C8H8BrN3O2S (P-1): theory against experiment

Volume
- calculated, r²SCAN+rVV10: 10.99 Å³/atom
- expt.: 11.59 Å³/atom (292 K, diffraction)